Computed values

Task: estimate the GGA-PBEsol result for GeGaF5 (C2/c, #15).
Answer: photon energy at which the absorption coefficient reaches 10 μm⁻¹ 4.369 eV, reflectivity at 589 nm 7.280 %, refractive index at a wavelength of 589 nm 1.739, imaginary refractive index (589 nm) 0.000, refractive index at a wavelength of 193 nm 1.959 and imaginary refractive index (193 nm) 0.478

Task: estimate the HSE result for Bi2WO6 (Aea2) (-3% biaxial strain in the (001) plane).
Answer: unit cell dimension a 5.326 Å, length of lattice vector b 16.18 Å, unit-cell edge length c 5.605 Å, volumetric mass density 9.594 g/cm3, average nearest-neighbor distance ⟨dNN⟩ 1.963 Å and shortest center-to-vertex distance in the O coordination polyhedron 1.782 Å
As measured, Bi2WO6 (Aea2) has a = 5.461 Å (nanostructure, powder XRD, on the paper's own axes). As measured, unstrained Bi2WO6 (Pca21) has a density of 9.5 g/cm³.